First-principles data

HSE06 run on In2AsSb [P1], point defect V_As (q = 0) (site 2 of 2), 32-atom cell, from the pure elements (remark: doubtful: it includes the strain energy of another functional's geometry) finished: formation energy = 2.75 eV
HSE06 run on AgAl6 [R-3m] (remark: doubtful: it includes the strain energy of another functional's geometry) finished: formation energy = -0.01 eV/atom
r²SCAN+rVV10 run on CrTeBr [P-1] finished: hole mass (harmonic mean over directions) = 0.571 m_e, largest spin moment on one atom = 3.386 μB
HSE03 run on Sr2Pt4Zn3Ga [C222], point defect Al_Zn (4-fold site), 1 in 9 finished: density of states within about 0.4 eV of the Fermi level = 0.305 states/eV per atom
HSE06 run on CaSn2Se3 [C2/m], (010) surface, 12.7 Å film finished: calculated band gap = 0.92 eV
PBEsol+SOC run on alpha-V2O5, point defect H_O (1-fold site), 10% H finished: calculated widest gap near the Fermi level = 1.136 eV, calculated gap between filled and empty levels = 0.000 eV; vs experimental value: undoped V2O5 (orthorhombic, Pmmn): optical gap = 2.2 eV (single crystal, optical absorption edge)
PBEsol run on ZrCu6Ga6 [Immm] finished: density of states within about 0.4 eV of the Fermi level = 0.255 states/eV per atom, shear modulus (Hill average) = 75.11 GPa, Young's modulus (Hill average) = 189.8 GPa, Poisson's ratio (Hill average) = 0.264
PBEsol run on Ba4Ag2Ga [R-3m], point defect V_Ba (q = 0) (13-fold site), 28-atom cell, from the pure elements finished: formation energy = 1.81 eV
PBEsol run on GaAl3As2P2 [Pm] finished: bulk modulus = 79 GPa
SOGGA11 run on Cr3Si-type Mo3Sn, point defect La_Mo, 16.7% La finished: density of states within about 0.4 eV of the Fermi level = 0.788 states/eV per atom
MACE-MPA-0 (machine-learned potential) run on HfVCo4 [F-43m], point defect Sc_Hf, 1 in 4 finished: substitution energy = 0.16 eV
PET-OMat-S (machine-learned potential) run on TaRu2 [I41/amd] finished: lowest optical phonon at the zone centre (negative if imaginary) = 50.97 cm⁻¹
MACE-MPA-0 (machine-learned potential) run on TiRuIrAl [F-43m] finished: shear modulus (Hill average) = 116.8 GPa, Young's modulus (Hill average) = 303.8 GPa, elastic constant C11 = 399.0 GPa, elastic constant C12 = 180.2 GPa, elastic constant C44 = 122.0 GPa, Poisson's ratio (Hill average) = 0.300
r2SCAN run on HoFe3BC [P63/mmc] finished: density of states within about 0.4 eV of the Fermi level = 1.056 states/eV per atom, spin polarisation near the Fermi level = -72.31 %, largest spin moment on one atom = 3.491 μB, energy of mixing from HoFe3B2 and HoFe3C2 in the P6/mmm structure = 18.86 meV/atom
r2SCAN run on Y4HfN5 [I4/m] finished: formation energy = -2.04 eV/atom
PBEsol run on pyrite-type PtO2(0 0 1) surface, 12.3 Å film finished: surface energy = 1.56 J/m2
HSE06 run on CrPd3Cu3(0001) surface [P63/m], 4.4 Å film (remark: not the ground state; doubtful: it includes the strain energy of another functional's geometry) finished: surface energy = 1.24 J/m2
MACE-MPA-0 (machine-learned potential) run on MoIr7 [Fm-3m], point defect Mo_Ir (q = 0) (next to 12 Ir), 32-atom cell, Ir-rich finished: formation energy = -0.29 eV
r2SCAN run on Cs2RbTiF6 [I4/m], S substituting for F (6-fold site), 1 in 18 finished: net spin moment of the cell = 2 μB, largest spin moment on one atom = 0.748 μB
PET-MAD-S 1.6 (machine-learned potential) run on Au4In3Sb [I4/mmm], neutral Au vacancy (next to 5 In and 1 Sb), 32-atom cell, from the pure elements finished: formation energy = 0.54 eV
r2SCAN run on HfTiBi(0 0 1) surface [Pnma], 9.1 Å film finished: work function = 3.99 eV
MS0 run on LaRh2B2N [I4/mmm] (remark: doubtful: it includes the strain energy of another functional's geometry) finished: formation energy = -0.96 eV/atom
vdW-DF3-opt2 run on Pb4S3Se [P-1], neutral Pb vacancy (next to 4 S and 2 Se), 32-atom cell, from the pure elements (remark: doubtful: it includes the strain energy of another functional's geometry) finished: formation energy = 2.39 eV
HSE06 run on RbTl3I4 [Cmmm] finished: calculated widest gap near the Fermi level = 3.067 eV, calculated gap between filled and empty levels = 3.067 eV
PBEsol run on Mo12CoIr3 [Fm-3] finished: density of states within about 0.4 eV of the Fermi level = 1.066 states/eV per atom, spin polarisation near the Fermi level = -5.95 %, largest spin moment on one atom = 1.141 μB, energy of mixing from Mo3Ir and Mo3Co in the Pm-3n structure = 0.425 meV/atom
r²SCANh run on MgZn2O3 [Pm] finished: calculated widest gap near the Fermi level = 2.791 eV, calculated gap between filled and empty levels = 2.791 eV; vs experimental value: MgZn2O3 (alloy, P63mc): band gap = 3.99 eV (film, optical transmission)
r2SCAN run on MgZn4 [C2/m], point defect Zn_Mg (q = 0), 30-atom cell finished: mean outward shift of the defect site's first shell of neighbours = -0.073 Å, largest shift of a host atom = 0.133 Å
HISS run on Cu3Al [P3m1], (11-20) surface, 6.6 Å film finished: work function = 4.34 eV
r2SCAN run on Hg3ZnS2Se2 [Cmm2], point defect Cu_Zn, 1 in 4 finished: lattice constant a = 8.300 Å, lattice constant b = 8.386 Å, lattice constant c = 5.902 Å, mean distance from the doped site to its 4 nearest neighbours = 2.343 Å, change in volume per atom = -0.879 %
HSE06+D3(BJ) run on Mo4S5Se3 [P3m1], point defect Se_S (q = 0) (site 1 of 5), 36-atom cell finished: calculated widest gap near the Fermi level = 0.581 eV, calculated gap between filled and empty levels = 0.581 eV
AM05 run on Mg2YPd4Zn [R-3m], point defect Y_Mg (q = 0), 32-atom cell finished: density of states within about 0.4 eV of the Fermi level = 0.427 states/eV per atom
HISS run on MoNiCu(11-20) surface [P-6m2], 6.1 Å film (remark: doubtful: it includes the strain energy of another functional's geometry) finished: surface energy = 2.69 J/m2